Calculations on Li2PtSb (space group F-43m) with HSE06 yield a volume of 15.5 Å^3/atom. In the lab, unstrained GaP (F-43m) shows a volume of 20.24 Å³/atom (diffraction). With GFN1-xTB (tight binding), we obtain for hexagonal gallium phosphide (+0.75% biaxial strain in the (10-10) plane) a volume of 22.8 Å^3/atom. Calculations on In2LaO6Sc (space group R-3) (-0.8% uniaxial strain along [11-20]) with SevenNet-l3i5+D3(BJ) (machine-learned potential) yield a volume of 15.1 Å^3/atom. With PET-OMAD-S (machine-learned potential), we obtain for Be2P4PbSn (space group I-4) a volume of 20.0 Å^3/atom. Calculations on HfN2Sn2Zr3 (space group P3m1) with MACE-MPA-0 (machine-learned potential) yield a volume of 17.3 Å^3/atom. With Stillinger-Weber (force field), we obtain for Cd3HgTe4 (space group Amm2) a volume of 36.7 Å^3/atom. Calculations on AlCl6Cs2Li (space group Fm-3m) (at 1 GPa) with rev-vdW-DF2 yield a volume of 24.8 Å^3/atom. Calculations on BeCu2SiS4 (space group I-42m) with PET-MAD-S 1.6 (machine-learned potential) yield a volume of 16.6 Å^3/atom.